Calculated properties

V5Ru3 [P4/mmm] | rVV10 | cell volume per atom: 13.7 Å^3/atom
Nb4GaC3 [P63/mmc] | DFT-LDA | DOS within ~0.4 eV of EF: 0.311 states/eV per atom
Ba2Si3O8 [P21], +1.5% biaxial strain in the (001) plane, other dimensions held | r2SCAN meta-GGA (remark: without LO-TO splitting) | highest-frequency Γ mode without LO–TO splitting: 1156 cm-1
C4H6O2Se2 [P-1], on the lattice of C4H6O2S2 | RS-DDH+SOC | calculated minimum direct energy gap: 3.527 eV
C10H8I2N2Pt [C2/c], at 4 GPa | HSE03 | calculated energy gap: 1.96 eV
Mo2As2P [Cm] | r2SCAN meta-GGA | volumetric mass density: 7.268 g/cm^3 | nearest-neighbor distance averaged over all atoms: 2.427 Å | a: 18.13 Å | lattice constant b: 3.384 Å | unit-cell edge length c: 5.868 Å | interaxial angle β in the conventional cell: 108.9 deg
Sr2Co2In [Immm], spins alternating (001) planes | HSE06 hybrid DFT (remark: doubtful: the cell isn't fully relaxed) | calculated energy gap: 0.00 eV
delta′-NbN, +2.25% shear strain between [0001] and [1-100] | r2SCAN-L | DOS within ~0.2 eV of EF: 0.194 states/eV per atom | Fermi-surface average of vF: 4.232 10⁵ m/s | energy difference ΔE with respect to the unstrained lattice: 3.403 meV per atom | τ_shear: 4.517 GPa
Pd4Cu3Ga [I4/mmm] | r2SCAN meta-GGA | cell volume per atom: 13.4 Å^3/atom
CaRhFeAsP [Imm2] | MS2 | DOS within ~0.2 eV of EF: 0.400 states/eV per atom
Al3N2As [Cmc21], +2.25% biaxial strain in the (001) plane | r2SCAN meta-GGA | electron band mass: 0.34 m0
TiRu3Al5 [Imm2], at 2.5 GPa | TASK | calculated energy gap: 0.00 eV
C20H8S2 [P21/c], at 1.5 GPa | PET-OMAD-S+D3(BJ) (machine-learned potential) (remark: without LO-TO splitting) | highest-frequency Γ mode without LO–TO splitting: 3114 cm-1
LiLuPdGe [F-43m] | MS1 | cell volume per atom: 16.2 Å^3/atom
thoreaulite (Ta2SnO6), -1% uniaxial strain along [010] | DFT (PBEsol) | calculated minimum direct energy gap: 2.171 eV
PtB [I41/amd] | HSE06 hybrid DFT | DOS within ~0.2 eV of EF: 0.276 states/eV per atom
RbHg2ScTe4 [I222], +0.75% shear strain between [010] and [100] | HLE16 | electron band mass: 1.16 m0
Fe2Au6Li [C2/m] | MACE-MPA-0 (machine-learned potential) (remark: without LO-TO splitting) | highest-frequency Γ mode without LO–TO splitting: 417 cm-1
HfTiN2O [I4mm] | RPA@r2SCAN | ΔEf: -2.06 eV/atom
CaAl2Po4 [I422] | DFT (PBEsol) | electron band mass: 0.22 m0
NiAgPd2In2 [P3m1], -1% biaxial strain in the (11-20) plane | optB86b-vdW | DOS within ~0.2 eV of EF: 0.439 states/eV per atom
Mn6SiGeC2 [I-42m], +2% biaxial strain in the (001) plane | PBEsol+DMFT | calculated energy gap: 0.00 eV
AgBiS2 [R3m] | DFT (PBEsol) | cell volume per atom: 26.0 Å^3/atom [expt.: AgBiS2 (P-3m1): volume = 22.79 Å³/atom (diffraction)]
Cr2Zn2CoNi [Amm2] | WC | calculated energy gap: 0.00 eV